{"formula": "orthorhombic lithium barium nickel nitride (Li7Ba2NiN4)", "sg": "Imm2, #44", "xc": "r2SCAN meta-GGA", "formation energy [eV/atom]": -0.49}
{"formula": "Lu2OsIr3", "sg": "P63/mmc", "xc": "r2SCAN meta-GGA", "formation energy [eV/atom]": -0.78}
{"formula": "monoclinic Hg8Bi intermetallic", "sg": "C2/m, #12", "xc": "r2SCAN+rVV10", "formation energy [eV/atom]": 0.02}
{"formula": "monoclinic rubidium copper zirconium sulfide (Rb2Cu2ZrS4)", "sg": "C2/m, #12", "xc": "r2SCAN+rVV10", "formation energy [eV/atom]": -1.30}
{"formula": "tetragonal YIn intermetallic", "sg": "P4/mmm, #123", "case": "non-spin-polarized", "xc": "r2SCAN meta-GGA", "formation energy [eV/atom]": -0.61}
{"formula": "BiCu8Mg4Ge4Te15", "sg": "Cm", "xc": "HSEsol", "formation energy [eV/atom]": -0.33}
{"formula": "monoclinic lanthanum vanadium oxide (La5V2O12)", "sg": "C2, #5", "xc": "r2SCAN+U", "formation energy [eV/atom]": -3.42}
{"formula": "SrCu4As2", "sg": "R-3m", "xc": "r2SCAN meta-GGA", "formation energy [eV/atom]": -0.41}
{"formula": "triclinic strontium zirconium vanadium oxide (Sr8Zr7VO24)", "sg": "P-1, #2", "xc": "r2SCAN0", "formation energy [eV/atom]": -3.57}
{"formula": "tetragonal calcium palladium arsenide (CaPd2As2)", "sg": "I4/mmm, #139", "xc": "r2SCAN meta-GGA", "formation energy [eV/atom]": -0.80}
{"formula": "tetragonal platinum silver arsenide (Pt5AgAs)", "sg": "P4/mmm, #123", "xc": "r2SCAN meta-GGA", "formation energy [eV/atom]": -0.11}
{"formula": "monoclinic magnesium hafnium nitride (MgHf4N5)", "sg": "C2/m, #12", "xc": "r2SCAN meta-GGA", "formation energy [eV/atom]": -1.84}
{"formula": "Al5Ti3N8", "sg": "R-3m", "xc": "r2SCAN meta-GGA", "formation energy [eV/atom]": -1.50}
{"formula": "orthorhombic tantalum vanadium oxide (TaVO5)", "sg": "Pnma, #62", "xc": "r2SCAN meta-GGA", "formation energy [eV/atom]": -2.83}
{"formula": "Ba2HgS3", "sg": "Pnma", "xc": "r2SCAN meta-GGA", "formation energy [eV/atom]": -1.73}
{"formula": "Ag8Zn16GaAl7O32", "sg": "I-42m", "xc": "r2SCANh", "formation energy [eV/atom]": -1.80}
{"formula": "HfZrP", "sg": "Pnnm", "xc": "r2SCAN meta-GGA", "formation energy [eV/atom]": -1.17}
{"formula": "orthorhombic magnesium hafnium nitride (MgHf3N)", "sg": "Cmcm, #63", "xc": "r2SCAN meta-GGA", "formation energy [eV/atom]": -0.74}
{"formula": "GaZr4N3", "sg": "P63/mmc", "xc": "r2SCAN meta-GGA", "formation energy [eV/atom]": -1.62}
{"formula": "LiNd4Se5", "sg": "I4/m", "xc": "r2SCAN meta-GGA", "formation energy [eV/atom]": -2.05}
{"formula": "trigonal yttrium gold telluride (YAuTe2)", "sg": "P3m1, #156", "xc": "r2SCAN+rVV10", "formation energy [eV/atom]": -0.95}
{"formula": "orthorhombic zirconium nitride (Zr3N)", "sg": "Cmcm, #63", "xc": "r2SCAN meta-GGA", "formation energy [eV/atom]": -0.91}
{"formula": "orthorhombic chromium phosphide", "sg": "Pnma, #62", "xc": "r2SCAN meta-GGA", "formation energy [eV/atom]": -0.57, "experimental value": "formation enthalpy -124.2 kJ/mol (298.15 K, chemical vapour transport equilibria)"}
{"formula": "tetragonal zirconium nitride (Zr2N)", "sg": "I4_1/amd, #141", "xc": "r2SCAN meta-GGA", "formation energy [eV/atom]": -1.38}
{"formula": "tetragonal TiV3 intermetallic", "sg": "P4/nmm, #129", "xc": "r2SCAN meta-GGA", "formation energy [eV/atom]": 0.01}
{"formula": "cubic gallium titanium nitride (GaTi3N4)", "sg": "Pm-3m, #221", "xc": "r2SCAN+rVV10", "formation energy [eV/atom]": -1.46}
{"formula": "tetragonal gallium aluminum phosphide (Ga3AlP4)", "sg": "I-42m, #121", "xc": "r2SCANh", "formation energy [eV/atom]": -0.60}
{"formula": "orthorhombic Ti5V intermetallic", "sg": "Amm2, #38", "case": "non-spin-polarized", "xc": "r2SCAN meta-GGA", "formation energy [eV/atom]": 0.09}
{"formula": "cubic Laves phase NpNi2", "xc": "r2SCAN meta-GGA", "formation energy [eV/atom]": -0.31}
{"formula": "hexagonal strontium oxide", "sg": "P6_3/mmc, #194", "xc": "r2SCAN meta-GGA", "formation energy [eV/atom]": -2.89, "experimental value": "SrO (NaCl type, Fm-3m): formation enthalpy -592 kJ/mol (298 K)"}
{"formula": "monoclinic barium gadolinium chloride (BaGdCl5)", "sg": "C2/c, #15", "xc": "r2SCAN+rVV10", "formation energy [eV/atom]": -2.85}
{"formula": "tetragonal potassium magnesium nickel fluoride (K2MgNiF6)", "sg": "P4/mmm, #123", "xc": "r2SCAN+U", "formation energy [eV/atom]": -3.13}